We ran PBEsol on LiSrIn3P4 [P-43m] and found that its volume is 26 Å3/atom. We ran LDA on W3Co2Ni [P-3m1] and found that its volume is 13 Å3/atom. We ran PBEsol on TiNbGe4 [F222] (at 5 GPa) and found that its volume is 15 Å3/atom. We ran SevenNet-0+D3(BJ) (machine-learned potential) on In6AlPAs6 [Cm] (+2% biaxial strain in the (010) plane) and found that its volume is 28 Å3/atom. We ran SevenNet-0 (machine-learned potential) on Ca2HfSnO6 [Fm-3m] and found that its volume is 14 Å3/atom. We ran PBE+D3(BJ) on TlGaSSe [P3m1] and found that its volume is 26 Å3/atom. We ran PET-MAD-S 1.6 (machine-learned potential) on Zr3CN [R-3] (-0.8% uniaxial strain along [0001]) and found that its volume is 15 Å3/atom. When RuCo4Ni2 [Cm] (+0.8% biaxial strain in the (010) plane) is calculated with PBEsol, the volume is 11 Å3/atom. We ran PET-OMat-S (machine-learned potential) on ScInAl2N4 [Aem2] and found that its volume is 13 Å3/atom. When zinc-blende ZnS (+0.5% biaxial strain in the (111) plane) is calculated with MS2, the volume is 20 Å3/atom. When unstrained ZnS (F-43m) is measured, the volume is 19.84 Å³/atom (diffraction). When GaP (-2% biaxial strain in the (110) plane) is calculated with PBEsol, the volume is 20 Å3/atom. When unstrained GaP (F-43m) is measured, the volume is 20.24 Å³/atom (diffraction). We ran PBE on Cd6S3Se2Te [P4/mmm] (at 8 GPa) and found that its volume is 21 Å3/atom. We ran LDA on Mg3BiPAs2 [P-6m2] and found that its volume is 28 Å3/atom. When WGeSiO6 [P2] (+1.5% uniaxial strain along [001]) is calculated with PBE, the volume is 17 Å3/atom. We ran PBE on HgS2 [Pa-3] and found that its volume is 23 Å3/atom. When sodalite-type Ca4Al6O13 (-3% biaxial strain in the (001) plane) is calculated with rigid-ion Morse (force field), the volume is 14 Å3/atom. In experiments on unstrained Ca4Al6O13 (I-43m), the volume is 15.12 Å³/atom (diffraction).